{"compound": "BaAg2GeS4", "space_group": "I-42m", "method": "HSE06 with spin-orbit coupling where it matters, averaged at 300 K, over all directions", "HSE06 mean hole effective mass m_h* [m_e]": 0.57}
{"compound": "Ti6ON2", "space_group": "P-31m", "system": "(2-1-11) surface", "method": "r2SCAN+rVV10", "E_vac − E_F [eV]": 4.08}
{"compound": "Ag2GaTe3", "space_group": "Cc", "method": "r2SCAN", "surface energy of the most stable facet and termination [J m-2]": 0.20, "work function Φ for the most stable facet and termination [eV]": 5.13}
{"compound": "trigonal Sr7MnAl16Si16O64", "space_group": "#147", "method": "r2SCAN", "volume [Å^3/atom]": 13.5}
{"compound": "monoclinic ordered Hf0.5Ti0.5Se2", "space_group": "#10", "method": "r2SCAN+rVV10", "magnetic moment per atom [μB/atom]": 0.00}
{"compound": "monoclinic Ra8Ga8O19", "space_group": "#12", "method": "HSE06", "magnetic moment per atom [μB/atom]": 0.00}
{"compound": "Mg3Al14O24", "space_group": "Cm", "system": "element: O", "method": "r2SCAN, initial state alone", "average oxygen 1s XPS binding energy (initial-state estimate) [eV]": 526.49, "largest initial-state O 1s core-level shift between any two sites [eV]": 2.16}
{"compound": "orthorhombic rubidium tin bromide (RbSnBr3)", "space_group": "#62", "method": "r2SCAN+rVV10", "volumetric mass density [g/cc]": 4.42, "E_compound − E_competing phases [meV per atom]": 5, "E_coh per atom [eV/atom]": 3.08}
{"compound": "triclinic V2Mo13(111) surface", "space_group": "#2", "method": "r2SCAN", "E_surf [J m-2]": 3.30}
{"compound": "tetragonal silica (SiO2)", "space_group": "#122", "method": "r2SCAN", "volume [Å^3/atom]": 14.9, "lab value": "SiO2 (P3221): volume 12.55 Å³/atom (diffraction)"}
{"compound": "α-Ga4GeO8", "method": "r2SCAN", "calculated bandgap energy [eV]": 3.06}
{"compound": "monoclinic Sr3Si2As4", "space_group": "#15", "system": "start: r²SCAN", "method": "GW (G₀W₀@r2SCAN)", "calculated bandgap energy [eV]": 1.92}
{"compound": "cubic In32B", "space_group": "#221", "system": "no spin", "method": "r2SCAN", "calculated bandgap energy [eV]": 0.00}
{"compound": "ScAlN2", "space_group": "Pmc21", "method": "r2SCAN", "shear modulus G [GPa]": 57, "E-modulus [GPa]": 152}
{"compound": "LaGeSbO6", "space_group": "P312", "method": "TASK", "calculated bandgap energy [eV]": 5.42}
{"compound": "rhombohedral LiBiS2(10-14) surface", "space_group": "#166", "method": "r2SCAN+rVV10", "ionization energy [eV]": 4.99}